Simulation summary

With r2SCAN+rVV10, we obtain for WBi6O12 (space group R-3) a bulk modulus B of 82 GPa.
With hybrid DFT (HSE06), we obtain for langasite-type TaGa3Sr3Si2O14 a calculated smallest direct gap of 5.90 eV and a calculated band gap with SOC of 5.81 eV.
With DFT (r2SCAN), we obtain for B2 NiGa (space group Pm-3m) an atomic volume of 11.9 Å³ per atom. Experimentally, it has a volume of 12.02 Å³/atom (diffraction).
Calculations on BiGd3O3 (space group C2/m) with DFT (r2SCAN) yield a ΔHf of -2.97 eV atom⁻¹.
With r2SCAN+rVV10, we obtain for the Al2Ca3O6 (102) surface (space group I4/mmm) a γ_surf of 1.46 J/m2.
With HSE06+D3, we obtain for pyrite-type RuS2 a ΔHf of -0.92 eV atom⁻¹. Experiment gives it a formation enthalpy of -0.679 eV/atom (298 K).
Calculations on the Ta2KTe4 (100) surface (space group C2/m) with DFT (r2SCAN) yield a meta-GGA (r2SCAN) adsorption energy for *O of 1.331 eV.
Calculations on Mg2Sc6O (space group P-3m1) with DFT (r2SCAN) (remark: the magnetic order is undecided) yield a magnetic moment of 0.29 μB/atom.
Calculations on RbTiSe2 (space group C2/c) with r2SCAN+rVV10 yield a ΔHf of -1.42 eV atom⁻¹.
Calculations on a neutral Hg vacancy in Hg3SeS2 (space group Cc) (Hg-rich) with DFT (r2SCAN) yield an E_form of 1.83 eV.
Calculations on the Ag12Ba (101) surface (space group I4/mmm) with DFT (r2SCAN) (remark: on the BaAg4 side of (101), next to Ag and Ba) yield an Ea(H2O(g) dissociative adsorption, r2SCAN) of 0.16 eV, a r2SCAN E_act for H2O_ads dissociation of 0.89 eV, a H2O dissociation TS energy (r2SCAN) of 0.156 eV and a final-state energy for H2O dissociation onto adjacent sites (r2SCAN) of -0.88 eV.
With DFT (r2SCAN), we obtain for TlAgMg6 (space group P-6m2) a density of 4.54 g cm⁻³, an energy above the convex hull of competing phases of 21 meV/atom, a cohesive energy of 1.98 eV atom⁻¹ and an electronic density of states at the Fermi level N(EF) of 0.30 per eV per atom.